Computed values

Cu2ZnGeTe4 (#82), under 6 GPa pressure | PET-OMAD-S (machine-learned potential) | cell volume per atom 24.5 Å^3/atom
ordered K2Na0.5Li0.5BP2 (#8), under 3 GPa pressure | PBEsol+D3 | cell volume per atom 22.3 Å^3/atom
AlTa2Nb4 (#12) | r2SCAN | density of states within about 0.2 eV of the Fermi energy 0.903 states/eV per atom
HfVCr2N2 (#38) | r2SCAN (remark: doubtful) | density of states within about 0.2 eV of the Fermi energy 0.550 states/eV per atom | degree of spin polarisation around EF 22.14 % | largest on-site spin moment 2.160 Bohr magnetons
Ag3Ni (#123) | EAM (force field) | cell volume per atom 15.9 Å^3/atom
LiAlSiGeO6 (#3), +1% equibiaxial strain in (010) | PBEsol | orientationally averaged effective hole mass (harmonic average) 2.489 m₀ | strain-induced change in total energy 0.929 meV per atom | half-trace of the in-plane stress tensor (compression negative) 1.082 GPa
MnRh (Pm-3m) | WC | density of states within about 0.2 eV of the Fermi energy 0.795 states/eV per atom | average vF 3.946 10⁵ m/s | degree of spin polarisation around EF 79.23 % | largest on-site spin moment 3.459 Bohr magnetons; vs measured: MnRh (tetragonal CuAu (L1_0) type, P4/mmm): ordered moment = 2.3 μB (for Mn, 77 K, neutron diffraction)
Sn3CdO4 (#166) | MS1 | density of states within about 0.4 eV of the Fermi energy 0.138 states/eV per atom
C22H19NOSe (#1), under 2 GPa pressure | MACE-MPA-0+D3(BJ) (machine-learned potential) | cell volume per atom 9.6 Å^3/atom; vs measured: C22H19NOSe (P1) at ambient pressure: volume = 10.32 Å³/atom (100 K, diffraction)
MoCr4In (F-43m) | PBEsol | density of states within about 0.2 eV of the Fermi energy 0.713 states/eV per atom | shear modulus (VRH average) 99.57 GPa | Hill-averaged Young's modulus 261.5 GPa | stiffness matrix element C11 354.5 GPa | stiffness matrix element C12 172.6 GPa | stiffness matrix element C44 105.8 GPa
Mg3HgSSe3 (Pm) | PET-OMAD-S (machine-learned potential) | cell volume per atom 25.8 Å^3/atom
PtCo2 (Fd-3m), spins up-up-down-down | PBEsol | average nearest-neighbor distance ⟨dNN⟩ 2.471 Å